Formula & Symmetry & Case & Method & Remark & Result & lab value \\
\hline
Ti4CoRu5Ir2Al4 & Imm2 & middle pair & PET-OMAD-S (machine-learned potential) & - & pair interaction energy E$_{int}$ (negative values indicate attraction) 0.203 eV & - \\
ordered Sc$_2$Te$_{0.75}$S$_{0.25}$ & I4mm & - & PET-MAD-S 1.6 (machine-learned potential) & - & ΔE$_f$ -0.95 eV per atom & - \\
YZr$_2$N$_3$ & I4/mmm & (001) face, t$_{film}$ = 7.0 Å & r2SCAN+D3(BJ) & - & electronic density of states near the Fermi level (within about 0.2 eV) 0.224 states/eV per atom & - \\
orthorhombic RuB$_2$ & - & (110) face, t$_{film}$ = 7.3 Å & r2SCAN & - & electronic density of states near the Fermi level (within about 0.2 eV) 0.328 states/eV per atom & - \\
HfPdCuSi2 & I-4m2 & - & PET-OMat-S (machine-learned potential) & - & isotropic shear modulus μ (Hill approximation) 49.55 GPa; Young's modulus (Voigt–Reuss–Hill average) 134.3 GPa; c$_{11}$ 179.2 GPa; c$_{12}$ 138.7 GPa; c$_{13}$ 132.2 GPa; c$_{33}$ 243.3 GPa & - \\
La$_2$NiAgZn & P2$_1$/m & (001) face, t$_{film}$ = 6.9 Å & SG4 & - & workfunction 2.84 eV & - \\
FeSi$_2$ & P4/mmm & (101) face, t$_{film}$ = 9.5 Å & PBEsol & - & workfunction 4.62 eV & FeSi2 (Cmce): work function = 4.7 eV (film, ultraviolet photoelectron spectroscopy) \\
Fe$_6$Ga$_2$B & P31m & V$_\text{Fe}$[0] (9-fold site), 27-atom cell, μ$_i$ = μ$_i$(pure element) & MACE-MPA-0 (machine-learned potential) & - & E$_f$ 0.91 eV & - \\
SbAsN$_2$O$_2$ & P1 & - & HSE06 & - & m$_e$* 0.49 m0 & - \\
ZrRuSb & F$\bar{4}$3m & Si$_\text{Sb}$, substituted fraction x = 1/8 & r2SCAN+SOC & - & electronic density of states near the Fermi level (within about 0.4 eV) 1.087 states/eV per atom & - \\
InCrO2 & R-3m & Mg substituting for Cr, 1 in 7 & PBEsol+DMFT & - & maximum long-time d-shell magnetic moment in the paramagnetic phase 2.918 μB; highest instantaneous on-site magnetic moment of the d electrons 3.068 μB & - \\
CsHg$_2$GaSe$_4$ & - & (001) thin film, around 9 Å in thickness, indices relative to the ordered structure's axes, outermost Hg exchanged for Cu & HISS & - & maximum site-projected spin moment 0.266 μB & - \\
Zr$_2$GaSb$_3$ & P$\bar{4}$m2 & Pb$_\text{Ga}$, substituted fraction x = 1/4 & rVV10 & - & electronic density of states near the Fermi level (within about 0.4 eV) 0.417 states/eV per atom & - \\
BaPtZn & P6$_3$/mmc & - & PBEsol & without LO-TO splitting & top zone-centre optical mode 182 cm⁻¹ & - \\
Ni$_2$CuZn$_5$ & I4/mmm & Pd$_\text{Cu}$, substituted fraction x = 1/4 & SevenNet-0 (machine-learned potential) & - & substitution energy -0.83 eV & - \\
CaLaRh$_4$In$_2$ & P$\bar{6}$m2 & - & PBEsol & - & atomic volume 19.7 Å³/atom & - \\
Ba$_2$MgGa$_3$Al$_4$ & P$\bar{4}$m2 & V$_\text{Ga}$[0] (5-fold site), supercell of 30 atoms & HSE06 & - & electronic density of states near the Fermi level (within about 0.4 eV) 0.298 states/eV per atom & - \\
In$_7$P$_2$Sb$_5$ & P1 & Ge$_\text{Sb}$ (site 5 of 5), substituted fraction x = 1/10 & TM & doubtful: it includes the strain energy of another functional's geometry & substitution energy 0.64 eV & - \\
ZnCrAlS4 & Imma & - & TASK & - & calculated largest energy gap near the Fermi level 1.509 eV; calculated electronic gap between occupied and empty levels 1.509 eV & - \\
PdPt$_3$Cu$_4$ & Im$\bar{3}$m & - & RPA@r2SCAN & - & alloy formation enthalpy from the Pm$\bar{3}$m parent compounds PdCu and PtCu -28.74 meV/atom & - \\
TiCl$_3$ & C2/c & 2D slab, 2-layer-thick film & HSE06+D3(BJ) & - & maximum site-projected spin moment 0.873 μB & - \\
In$_4$Al$_3$AsSb$_6$ & P1 & - & PBEsol & - & calculated electronic gap between occupied and empty levels 0.192 eV & - \\
LiAlPb$_2$O$_6$ & R3 & O$_\text{i}$[0], 40-atom cell, μ$_i$ = μ$_i$(pure element) & LAK & doubtful: it includes the strain energy of another functional's geometry & E$_f$ 1.79 eV & - \\
Pb7S5Se2 & I4/mmm & neutral Se vacancy, 28-atom cell, from the pure elements & HSE06 & doubtful: it includes the strain energy of another functional's geometry & E$_f$ 2.09 eV & - \\
RuWO$_5$ & Pmma & - & HSE06 & - & calculated energy band gap 0.00 eV & - \\
Sc$_6$Ru$_5$Sn & Immm & (001) face, t$_{film}$ = 6.8 Å & HSE06 & - & electronic density of states near the Fermi level (within about 0.2 eV) 0.698 states/eV per atom & - \\
Ca$_5$P$_3$H & P6$_3$/mcm & - & HSE06 & - & calculated largest energy gap near the Fermi level 1.333 eV; calculated electronic gap between occupied and empty levels 1.333 eV & - \\
ordered Mg$_{0.2}$Hg$_{0.8}$Te & Cm & Mg$_\text{i}$[0], supercell of 30 atoms & r2SCAN & - & largest atomic shift in the host crystal 0.718 angstrom & - \\
CuBiHfS$_4$ & Imma & S$_\text{i}$[0], 28-atom cell, μ$_i$ = μ$_i$(pure element) & HSE06 & doubtful: it includes the strain energy of another functional's geometry & E$_f$ 1.51 eV & - \\
HfTiCu$_3$ & P4/nmm & - & MACE-MPA-0 (machine-learned potential) & - & c$_{44}$ 63.14 GPa; Poisson's ratio ν$_H$ in the Hill approximation 0.343 & - \\
Cd3Hg2Te5 & Cm & Sb substituting for Te (site 2 of 5), 1 in 15 & r2SCAN & doubtful & substitution energy 1.46 eV & - \\
ordered Cd$_{0.6}$Zn$_{0.4}$S & Imm2 & (100) face, t$_{film}$ = 4.0 Å & HSE12s & - & electron affinity (EA) 3.35 eV & - \\